Computed values

r2SCAN gives orthorhombic CrB a unit-cell edge length a of 2.904 Å. Measurements on it find a = 2.978, b = 7.87, c = 2.935 Å (on the paper's own axes). vdW-DF2 gives LiBaB9O15 (space group R-3c) a unit-cell edge length a of 11.204 Å and a length of lattice vector c of 17.184 Å. In the lab, it shows a = 10.964, c = 17.033 Å (293 K, diffraction).